Simulation summary

Calculations on Ga5AlP6 [P3m1] (+6.75% shear strain between [0001] and [1-100]) with revPBE yield a hole eff. mass (directional harmonic avg.) of 0.245 mₑ.
With PBE, we obtain for BaFe2Al9 [P6/mmm] (-1.5% biaxial strain in the (0001) plane) a strain along the (0001) plane normal of 1.199 %.
Calculations on WMo3S4Se4 [P3m1] (+2% biaxial strain in the (0001) plane, other dimensions held) with r2SCAN+D3(BJ) yield a mean nearest-neighbour (NN) spacing of 2.472 Å, a minimum first-shell distance around Mo of 2.425 Å and a distance from Mo to its farthest first-shell neighbor of 2.534 Å.
With PBE, we obtain for Zr2N2S [P63/mmc] (remark: doubtful) a mean nearest-neighbour (NN) spacing of 2.273 Å, a lattice parameter c of 12.85 Å and a mean distance d<sub>avg</sub> of the 4 nearest atoms from the Zr site of 2.148 Å. In experiments on Zr2N2S (P63/mmc), a = 3.611, c = 12.818 Å (diffraction).
Calculations on cubic PbTiO3 [Pm-3m] with B3LYP yield a calculated E<sub>gap</sub> of 3.09 eV.
With LDA, we obtain for body-centered cubic La a DOS within ~0.2 eV of E<sub>F</sub> of 2.735 states/eV per atom and a Fermi-surface average of v<sub>F</sub> of 3.242 10⁵ m/s.
Calculations on Al<sub>3</sub>Ag [P4/mmm, No. 123] (-2% biaxial strain in the (001) plane) with PBE (remark: without LO-TO splitting) yield a highest-frequency Γ mode without LO–TO splitting of 301 cm-1.
With rev-vdW-DF2, we obtain for WMoTe<sub>4</sub> [P-6m2, No. 187] (remark: doubtful) a hole eff. mass (directional harmonic avg.) of 1.445 mₑ.
With RPBE, we obtain for HfN [P6<sub>3</sub>/mmc, No. 194] (started as NiAs type) (remark: doubtful: it includes the strain energy of another functional's geometry) a relative energy vs. the P63/mmc polymorph of 322.0 meV per atom.
Calculations on SnSrTi2O6 [Fm-3m] with PBEsol yield a formation energy from the elements of -2.79 eV per atom.
With vdW-DF-cx, we obtain for VBaS<sub>3</sub> [P6<sub>3</sub>/mmc, No. 194] (on the lattice of BaHfS3) a DOS within ~0.2 eV of E<sub>F</sub> of 0.474 states/eV per atom, a degree of spin polarisation around E<sub>F</sub> of 85.76 % and a largest local magnetic moment (spin contribution) of 1.118 μ_B.
With LDA, we obtain for NiCoSi [P3m1, No. 156] a calculated E<sub>gap</sub> of 0.00 eV.